DFT results

When Na2ScInI6 in R3 is calculated with PET-OMat-S (machine-learned potential), the volume is 40.9 Å³/atom.
We ran r2SCAN+SOC on Ag2Zr2Ca in I4/mmm, tetragonal and found that its volume is 24.0 Å³/atom.
When TiMn2Ga in Fm-3m (+1.2% biaxial strain in the (001) plane) is calculated with MACE-MPA-0 (machine-learned potential), the volume is 13.8 Å³/atom.
When Li2MgCdN2 in R3m is calculated with GGA-PBEsol, the volume is 11.3 Å³/atom.
When BaMgPt2O6 in Amm2 is calculated with r²SCAN, the volume is 12.3 Å³/atom.
When Zn2Ge2Bi3As in C2, monoclinic is calculated with GGA-PBEsol, the volume is 28.7 Å³/atom.
We ran r²SCAN on Cs3RbNa2As2 in P3m1 and found that its volume is 39.5 Å³/atom.
When KNaCd2As2 in P4mm is calculated with PET-OMat-S (machine-learned potential), the volume is 26.8 Å³/atom.
We ran rigid-ion Morse (force field) on rutile GeO2 in P42/mnm (-0.75% biaxial strain in the (110) plane) and found that its volume is 9.3 Å³/atom. As measured, unstrained GeO2 (P42/mnm) has a volume of 9.26 Å³/atom (diffraction).
When CuAu in Pm-3m, cubic is calculated with GGA-PBEsol, the volume is 14.2 Å³/atom. Experimentally, CuAu (P4/mmm) has a volume of 14.39 Å³/atom (diffraction).
We ran LDA on baddeleyite-type NbNO and found that its volume is 10.3 Å³/atom. When it is measured, the volume is 10.65 Å³/atom (diffraction).
We ran r²SCAN on Na3F2Cl in P-3m1 and found that its volume is 15.0 Å³/atom.
We ran MACE-MPA-0 (machine-learned potential) on NiPdFe in I4mm, tetragonal and found that its volume is 13.0 Å³/atom.
We ran GGA-PBEsol on TiIr5 in Cmmm and found that its volume is 14.1 Å³/atom.
We ran GAM on InB2AlSb4 in R3m, rhombohedral and found that its volume is 25.8 Å³/atom.
We ran r²SCAN on GaCoRuZr in F-43m, cubic and found that its volume is 14.5 Å³/atom.